Calculated properties

- wurtzite boron phosphide (P63mc), +0.8% [0001] uniaxial strain: r²SCAN computed band gap 1.21 eV [experiment: unstrained BP (F-43m): band gap = 2.2 eV (powder, optical spectroscopy)]
- Cd3HgZn2Se6 (Cm): optPBE-vdW (remark: doubtful: the gap is so narrow that the bands may be inverted) mean electron mass 0.03 electron masses